First-principles data

trigonal SnGeSi₄ in P3m1
functional: r²SCAN
harmonic mean of the directional hole effective masses: 0.171 m0
G_H: 55.29 GPa
Hill Young's modulus E_H: 134.4 GPa
elastic constant C11: 158.0 GPa
elastic constant C12: 41.21 GPa

monoclinic WV₃Si₂Ge₂ in Pm
functional: r²SCAN
mean density of states in a window of roughly ±0.2 eV centred on E_F: 0.584 states/eV per atom

trigonal Pt-Ni-Cu compound Pt₂NiCu₃ in P3̄m1
functional: r²SCAN
mean density of states in a window of roughly ±0.2 eV centred on E_F: 0.604 states/eV per atom
spin polarization near E_F: -44.38 %
maximum atom-resolved spin moment: 1.006 μ_B

Na2CO3 in C2/m
functional: LDA
average volume per atom: 10.6 A^3/atom
experiment: volume 11.56 Å³/atom (295 K, diffraction)

trigonal ZrMoSe₃Te in P3m1, -0.8% biaxial strain in the (0001) plane
functional: LDA
mean density of states in a window of roughly ±0.2 eV centred on E_F: 0.436 states/eV per atom

CoAl3 in Pm-3m, +2.4% uniaxial strain along [111]
functional: PBEsol
mean density of states in a window of roughly ±0.2 eV centred on E_F: 0.384 states/eV per atom
energy relative to the unstrained structure: 3.743 meV atom⁻¹
uniaxial stress σ (positive in tension): 3.671 GPa

orthorhombic AlB₃N₄ in Pmm2, at 2 GPa
functional: CHGNet 0.3.0+D3(BJ) (machine-learned potential)
average volume per atom: 9.3 A^3/atom

cubic scandium vanadium iridium boride (ScVIr₆B) in F4̄3m
functional: PBE
average volume per atom: 14.1 A^3/atom

rhombohedral PbSiPAs in R3m, at 8 GPa
functional: rev-vdW-DF2
Fermi-surface average of v_F: 10.78 10⁵ m/s

tetragonal neodymium palladium silicide (NdPd₂Si₂) in I4/mmm, +2.4% biaxial strain in the (001) plane, other dimensions held
functional: PBEsol
remark: doubtful: the run may have ended in a false, metastable or unconverged electronic or spin state
magnetic moment: 0.68 μ_B/atom

tetragonal strontium vanadium carbide (SrV₂C₂) in P4mm, no spin
functional: RPBE
mean density of states in a window of roughly ±0.4 eV centred on E_F: 0.728 states/eV per atom

monoclinic ordered Ge₀.₂₅Si₀.₇₅O₂ in C2, at 8 GPa
functional: PBEsol
lowest ω_opt(Γ) (< 0 if imaginary): 86.91 cm^-1

hexagonal yttrium oxide in P6/mmm
functional: PBEsol
lowest ω_opt(Γ) (< 0 if imaginary): 134.7 cm^-1
direction-averaged optical dielectric constant: 3.533
static refractive index n(0) averaged over directions: 1.879
birefringence (n_e − n_o): 0.271
experiment: Y2O3 (Ia-3): electronic permittivity 3.72 (square of refractive index); Y2O3 (phase not stated): refractive index 1.97 (at 589 nm, cation coordination 7, mean if anisotropic)

SnSSe, sheet
functional: PBEsol
electron affinity χ: 5.35 eV

monoclinic ZrHfSiO₆ in P2, +4.5% uniaxial strain along [010]
functional: CHGNet 0.3.0+D3(BJ) (machine-learned potential)
average volume per atom: 20.8 A^3/atom

hexagonal Ca₃Ag₃AsP₂ in P6̄2m, P-62m order with 44% unlike pairs
functional: PBEsol
average volume per atom: 19.6 A^3/atom